Calculated properties

We ran r2SCAN+D3(BJ) on BeSe (beryllium selenide) (P4/nmm) and found that its volume per atom is 18 Å^3/atom.
Experiment gives unstrained NbO (Pm-3m) a volume of 12.44 Å³/atom (diffraction). We ran LAK on NbO (niobium monoxide) (Pm-3m) (uniaxial [111] strain of -0.5%) and found that its volume per atom is 13 Å^3/atom.
We ran r2SCAN+rVV10 on Ir5Nb (Cmmm) and found that its volume per atom is 15 Å^3/atom.
We ran MACE-MPA-0 (machine-learned potential) on Cu3Ti (P63/mmc) and found that its volume per atom is 13 Å^3/atom.